First-principles data

When ordered Ga0.8Al0.2P (Imm2) (-1.5% biaxial strain in the (010) plane, other dimensions held) is calculated with HSE06@PBE, the calculated smallest direct gap is 2.261 eV.

When trigonal Cs3Sb2Br9 (P-3m1) is calculated with HSE06 hybrid DFT, the calculated smallest direct gap is 2.593 eV. In experiments on it, the optical gap is 2.3 eV (powder).

We ran HSEsol on InAlGa2N3P (Pm) (-1% biaxial strain in the (001) plane) and found that its calculated smallest direct gap is 0.539 eV.

We ran GW (G0W0@PBE) on MoSSe (P-3m1) (remark: doubtful) and found that its calculated smallest direct gap is 2.188 eV.

When SnHfPb2O6 (Pmm2) (-2% biaxial strain in the (010) plane) is calculated with DFT (PBE), the calculated smallest direct gap is 2.792 eV.

When ordered SnS0.5Se1.5 (P3m1) is calculated with DFT-LDA, the calculated smallest direct gap is 0.854 eV.

When hafnium silicate (HfSiO4) (P-6m2) (+2% biaxial strain in the (10-10) plane) is calculated with DFT (PBEsol), the calculated smallest direct gap is 4.759 eV.

When lithium niobate (LiNbO3) (P4mm) (+1.12% shear strain between [001] and [110]) is calculated with revPBE (remark: doubtful: it relaxed to a cell whose proportions differ from the given one's by over 8%), the calculated smallest direct gap is 2.743 eV. Experimentally, unstrained LiNbO3 (R3c) has a smallest direct gap of 4.0 eV (single crystal, 298 K, direct transition).

We ran r2SCAN+D3(BJ) on ordered In0.25Ga0.75S (P3m1) and found that its calculated smallest direct gap is 1.829 eV.

We ran r2SCAN meta-GGA on Ga4NPAs2 (I-4) and found that its calculated smallest direct gap is 0.802 eV.

When Li4AgBr5 (I4/mmm) is calculated with optB88-vdW, the calculated smallest direct gap is 3.462 eV.

We ran HSE03 on GaB3SbAs3 (R3m) (remark: doubtful: the step to a band edge, which was taken from another method's bands, may not hold here) and found that its calculated smallest direct gap is 0.316 eV.